Computed values

GGA-PBEsol predicts that BaMg₂CdGa (space group I4mm) has a frequency of the lowest Γ-point optical mode (negative values denote imaginary frequencies) of 76.81 cm⁻¹, a basal-plane ρe-ph at 300 K of 38.21 μΩ cm, an e-ph resistivity at 300 K (I ∥ c) of 23.09 μΩ cm, an electron-phonon coupling strength λ of 0.501 and an electronic mean free path at T = 300 K of 6.375 nm.
BEEF-vdW gives Ta₂PtCu₃ (space group R-3m) an electronic DOS in a window of about ±0.2 eV centered on the Fermi energy of 1.110 states/eV per atom.
GGA-PBEsol predicts that InP has an average lattice thermal conductivity at 300 K of 66.43 W/mK and an average lattice thermal conductivity of the isotopically pure crystal at 300 K of 67.15 W/mK. In the lab, InP (F-43m) shows a thermal conductivity of 70 W/(m K) (zincblende, 298 K).
r²SCAN gives MgRuPdIn (space group F-43m) (biaxially strained by -0.8% in the (111) plane) a calculated band-gap energy of 0.00 eV.
r²SCAN+rVV10 gives Mg₂Sn (space group P6₃/mmc) (keeping the Mg₂Ga lattice) a calculated band-gap energy of 0.00 eV. When unstrained Mg2Sn (Fm-3m) is measured, the band gap is 0.36 eV.
BEEF-vdW gives Ta₂PtPd (space group Cmmm) (biaxially strained by +0.5% in the (001) plane) (remark: without LO-TO splitting) a highest-frequency Γ mode without LO–TO splitting of 190 cm⁻¹.
HSE gives HfGa₂Al₃ (space group P-4m2) a formation energy from the elements of -0.24 eV per atom.
HSE06+D3 predicts that GeF₄ (space group I-43m) (at p = 2 GPa) has an a of 5.211 angstrom, a ρ of 3.489 g/cm^3, an average nearest-neighbor distance ⟨dNN⟩ of 1.688 angstrom, a shortest F nearest-neighbour distance of 1.688 angstrom and a distance from F to its farthest first-shell neighbor of 1.688 angstrom. In the lab, GeF4 (I-43m) at ambient pressure shows a density of 3.148 g/cm³ (solid). In the lab, GeF4 (cubic, I-43m) at ambient pressure shows a = 5.485 Å (213 K).
HSE predicts that Ga₄AsBi₃ (space group I-42m) has an average volume per atom of 29.5 Å3/atom.
r²SCAN predicts that MgS (space group P42/mnm) (-2% biaxial strain in the (110) plane) (remark: without LO-TO splitting) has a highest-frequency Γ mode without LO–TO splitting of 389 cm⁻¹. In the lab, unstrained MgS (Fm-3m) shows a highest zone-centre phonon of 240 cm⁻¹ (infrared spectroscopy).
r²SCAN predicts that Sr₃La₃P₃TeSe₂ (space group Cm) has a mean bond length at the Se site for 6-fold coordination of 3.188 angstrom and a mean bond length at the Te site for 6-fold coordination of 3.268 angstrom.
B3PW91 gives AlVO₄ (space group F-43m) a calculated Eg (direct) of 5.535 eV.
HSE gives Mg₃PtZn₂ (space group P4/mmm) a calculated band-gap energy of 0.00 eV.
r²SCAN predicts that Sc₂SbSe (space group P4/mmm) has an electronic DOS in a window of about ±0.2 eV centered on the Fermi energy of 0.465 states/eV per atom, a ⟨vF⟩ of 5.468 10⁵ m/s, a Voigt–Reuss–Hill shear modulus of 47.08 GPa, a Hill Young's modulus EH of 117.2 GPa, a c11 of 133.5 GPa and a c12 of 69.89 GPa.
optB86b-vdW gives SrGaAs (space group P3m1) (keeping the SrGaSb lattice) a calculated band-gap energy of 0.57 eV.
r²SCAN predicts that In₃AlN₃As (space group Cm) has a formation energy from the elements of -0.30 eV per atom.